r²SCAN run on tetragonal CoPt2 intermetallic (space group I4/mmm), Pt-site Ni, 1 in every 18 substituted finished: a-axis length = 2.707 Å, lattice parameter c = 11.35 Å, average bond length at the dopant site (12 nearest neighbors) = 2.680 Å, relative variation of the volume per atom = -1.189 %
HSE06 run on ReSeTe, two-dimensional (2D) nanosheet finished: computed maximum gap around the Fermi energy = 1.712 eV, computed ε(lowest unoccupied) − ε(highest occupied) = 1.712 eV
HISS run on rhombohedral lithium strontium arsenide (Li4SrAs2) (space group R-3m), (11-20) facet, thickness t = 4.4 Å finished: computed band gap = 1.36 eV
r²SCAN run on Y2RhPt5 (space group Pbam) finished: a-axis length = 5.790 Å, b lattice parameter = 11.59 Å, lattice parameter c = 4.058 Å
r²SCAN run on rhombohedral vanadium aluminum nitride (V2AlN) (space group R-3m), (11-20) facet, thickness t = 5.7 Å finished: mean nearest-neighbour distance = 2.114 Å, height difference between the highest and lowest nuclei in the film = 4.542 Å, shortest interatomic contact = 1.857 Å
TASK run on monoclinic gold indium antimonide (Au4InSb) (space group P2/c) finished: DOS within ~0.4 eV of E_F = 0.325 states/eV per atom
EV93 run on TaSn3S6Se2, neutral S vacancy (site 6 of 6) in a sheet, 36-atom cell finished: DOS within ~0.4 eV of E_F = 0.245 states/eV per atom
PBEsol run on rhombohedral Zr2VCo3 intermetallic (space group R-3m), neutral antisite vanadium on the Zr sublattice, cell size N_atoms = 24 finished: mean radial displacement of the defect's first coordination shell (positive outward) = -0.038 Å, maximum host-atom displacement Δr_max = 0.201 Å
HSE06 run on CdSn4Te5 (space group I4/m), (100) surface, 9.8 Å film finished: electron affinity (EA) = 3.86 eV
r²SCAN run on tetragonal CrGaAl2 intermetallic (space group I4/mmm), Cr-site Fe, 1 in every 8 substituted finished: a-axis length = 3.792 Å, lattice parameter c = 8.074 Å, average bond length at the dopant site (12 nearest neighbors) = 2.739 Å, relative variation of the volume per atom = -0.784 %
HSE06 run on CsK2Au2 (space group Cmc21), (100) surface, 7.7 Å film finished: DOS within ~0.2 eV of E_F = 0.500 states/eV per atom
GAM run on orthorhombic hafnium titanium selenide (HfTiSe4) (space group Imma), (110) facet, thickness t = 7.7 Å finished: valence band maximum below the vacuum level = 5.24 eV
r²SCAN run on monoclinic Li8Pb3 intermetallic (space group C2/m) finished: DOS within ~0.4 eV of E_F = 0.223 states/eV per atom
PBEsol run on Ga7N3Sb3As (space group P1) finished: atomic volume = 18.7 A^3/atom
HISS run on orthorhombic La3Cu intermetallic (space group Pnma), (100) facet, thickness t = 10.5 Å finished: computed band gap = 0.00 eV
SevenNet-0 (machine-learned potential) run on orthorhombic SnS (tin(II) sulfide) (space group P2_12_12_1) finished: atomic volume = 26.0 A^3/atom [measured: SnS (Pnma): volume 24.31 Å³/atom (diffraction)]
r²SCAN run on BaHOBr (space group Pnma), (010) surface, 8.6 Å film finished: computed band gap = 4.89 eV
PBEsol+SOC run on trigonal nickel technetium bromide (NiTcBr6) (space group P-31m), neutral Br self-interstitial, cell size N_atoms = 24 (remark: doubtful: the moment doesn't fit the electron count, so bands are partly filled on this k-mesh) finished: net spin magnetic moment per cell = 5.649 μB, maximum spin magnetic moment on a single atom = 1.083 μB, largest absolute orbital contribution to an atom's magnetic moment = 0.086 μB
TASK run on monoclinic SnCdNaKS4 (space group C2) finished: onset of the high-absorption region (α ≥ 10/μm) = 4.012 eV, reflectance at 589 nm = 11.71 %, real refractive index (589 nm) = 2.040, optical constant k at λ = 589 nm = 0.000, real refractive index (193 nm) = 2.453, optical constant k at λ = 193 nm = 0.988
SCAN run on triclinic Sn2GeSi9 (space group P1), Sn-site P (next to 2 Ge and 2 Si), 1 in every 4 substituted (remark: doubtful: it includes the strain energy of another functional's geometry) finished: substitutional energy = -0.09 eV
MACE-MPA-0 (machine-learned potential) run on Mn4Co3Ni (space group P4/mmm) finished: second-order elastic constant C44 = 134.6 GPa, Poisson's ratio (Voigt–Reuss–Hill average) = 0.268, v_L (polycrystal) = 6.141 km s⁻¹, S-wave velocity of the polycrystalline material = 3.456 km s⁻¹, Debye temperature from elastic constants = 498.9 K
HSE06 run on monoclinic B4NP2As (space group Cm) (remark: doubtful: it includes the strain energy of another functional's geometry) finished: enthalpy of formation = -0.19 eV/atom
PBEsol run on orthorhombic Ti5VGa6 intermetallic (space group Immm), neutral Ga monovacancy (next to 4 Ga, 6 Ti and 2 V), 36-atom host supercell, chemical potentials taken from the elemental phases finished: defect formation energy = 2.53 eV
PET-OMAD-S+D3(BJ) (machine-learned potential) run on cubic hafnium indium sulfide (Hf6In2S) (space group Fm-3m), (111) facet, thickness t = 15.8 Å finished: specific surface energy = 2.32 J/m^2
r2SCAN+rVV10 run on tetragonal Sc2PdCu2 intermetallic (space group P4/mbm), (100) facet, thickness t = 13.7 Å finished: WF = 3.19 eV
rMS-RPBEl run on rhombohedral sodium chromium selenide (NaCrSe2) (space group R3m) (remark: doubtful: it includes the strain energy of another functional's geometry) finished: enthalpy of formation = -0.86 eV/atom
PET-OMat-S+D3(BJ) (machine-learned potential) run on rhombohedral Al2GaB2As5(11-20) surface (space group R3m), thickness t = 3.8 Å finished: specific surface energy = 0.64 J/m^2
PBEsol run on cubic potassium sodium antimonide (KNa2Sb) (space group Fm-3m), (110) facet, thickness t = 10.9 Å finished: electron affinity (EA) = 2.68 eV [measured: KNa2Sb (cubic, Fm-3m): electron affinity 1 eV (p-type photocathode)]
PET-OMat-S (machine-learned potential) run on HfFeNiSi2 (space group I-4m2) finished: min. optical phonon freq. at Γ (imag. as negative) = 125.6 cm⁻¹
optB88-vdW run on cubic titanium iridium boride (Ti2Ir6B) (space group Fm-3m), Ti-site Sc, 1 in every 8 substituted (remark: doubtful: it includes the strain energy of another functional's geometry) finished: substitutional energy = -0.69 eV
PBEsol run on monoclinic Cd4ZnMgS2Se4 (space group Cm) finished: enthalpy of formation = -0.71 eV/atom
MS-PBEl run on cubic AgCuAl6 intermetallic (space group Fm-3m), neutral antisite Cu on the Al sublattice, cell size N_atoms = 32 (remark: doubtful) finished: DOS within ~0.4 eV of E_F = 0.357 states/eV per atom